DFT results

* Zr₅CuPb₃ (#193), (0001)-plane biaxial strain: +0.5%: EAM (force field) (remark: doubtful: it relaxed to a cell whose proportions differ from the given one's by over 8%) atomic volume 26 Å3/atom
* cubic Nb₃Sn, P = 6 GPa: PBEsol atomic volume 18 Å3/atom [experiment: Nb3Sn (Pm-3n) at ambient pressure: volume = 18.64 Å³/atom (diffraction)]
* HfTiCSi (#160), (0001)-plane biaxial strain: +3%: CHGNet 0.3.0 (machine-learned potential) atomic volume 15 Å3/atom
* CuTaO3 (R-3c), at 6 GPa: PBEsol atomic volume 11 Å3/atom
* SnSi₂Ge₃ (#44): MACE-MPA-0 (machine-learned potential) atomic volume 24 Å3/atom
* MoAg (#123), (001)-plane biaxial strain: +2.4%: PBEsol atomic volume 16 Å3/atom
* BiTe (R-3m), +1% biaxial strain in the (0001) plane: PBE atomic volume 34 Å3/atom [experiment: unstrained BiTe (P-3m1): volume = 33.89 Å³/atom (diffraction)]
* thortveitite (Sc₂Si₂O₇) (#12), (001)-plane biaxial strain: -1%: rigid-ion Morse (force field) atomic volume 12 Å3/atom [experiment: unstrained Sc2Si2O7 (C2/m): volume = 11.47 Å³/atom (diffraction)]
* Hf₅Te₄ (#87): r2SCAN atomic volume 24 Å3/atom
* Au₉HgSn₂ (#5), (001)-plane biaxial strain: +3%: PBE atomic volume 20 Å3/atom
* PtNiGeSi (#11): PBEsol atomic volume 14 Å3/atom
* BaAl₂ZrO₆ (#123), P = 10 GPa: MACE-MPA-0 (machine-learned potential) atomic volume 10 Å3/atom
* Ti (#225): SevenNet-l3i5 (machine-learned potential) atomic volume 17 Å3/atom [experiment: Ti (P63/mmc): volume = 17.66 Å³/atom (diffraction)]
* Cr3Si-type V₃Pt, (110)-plane biaxial strain: -1.5%: MEAM (force field) atomic volume 14 Å3/atom [experiment: unstrained V3Pt (Pm-3n): volume = 13.89 Å³/atom (diffraction)]
* B2 YCu: optB86b-vdW atomic volume 20 Å3/atom
* Zr₃GeO₈ (#121), (001)-plane biaxial strain: -1.6%: PBE atomic volume 11 Å3/atom [experiment: unstrained Zr3GeO8 (I-42m): volume = 10.91 Å³/atom (diffraction)]